First-principles data

crystal & space group & measured & theory & polycrystalline transverse sound velocity [km/s] & elastic-constant Debye temperature T$_{D}$ [K] \\
\hline
R8 elemental silicon & R$\bar{3}$ & Si (Fd-3m): transverse speed of sound = 5.33 km/s, Debye temperature = 625 K (approximate value) & DFT (PBE) & 4.943 & 617.0 \\
rocksalt zinc telluride & Fm$\bar{3}$m & ZnTe (F-43m): Debye temperature = 225 K (from low-temperature elastic constants, on a single crystal) & DFT (PBEsol) & 1.805 & 213.2 \\
α-cobalt metal & P6$_{3}$/mmc & transverse speed of sound = 3.04 km/s (polycrystal), Debye temperature = 445 K (calorimetric, low-temperature limit) & DFT (PBEsol) & 3.607 & 549.2 \\
2H-gallium monoarsenide & - & GaAs (F-43m): transverse speed of sound = 3.35 km/s (300 K), Debye temperature = 350 K & GFN1-xTB (tight binding) & 2.449 & 281.1 \\
ordered AlP$_{0.25}$As$_{0.75}$ & P$\bar{4}$m2 & - & DFT (PBEsol) & 3.475 & 409.2 \\
Ga$_{2}$AlPAs$_{2}$ & I$\bar{4}$m2 & - & DFT (PBE) & 3.201 & 373.1 \\
SrZrSi2 & Amm2 & - & DFT (PBEsol) & 3.105 & 365.4 \\
wurtzite beryllium selenide & - & - & r2SCAN meta-GGA & 3.626 & 462.0 \\